First-principles data

1. Mg2Ti4O9 (space group P-3): r²SCAN volume per atom 10.3 Å³ per atom
2. Ni2O3 (nickel(III) oxide) (space group R-3c): r²SCAN volume per atom 8.9 Å³ per atom
3. CaHf15O31 (space group P1): r²SCAN volume per atom 11.9 Å³ per atom
4. scheelite-type lead tungstate: r²SCAN volume per atom 15.1 Å³ per atom [measured: volume 14.99 Å³/atom (290 K, diffraction)]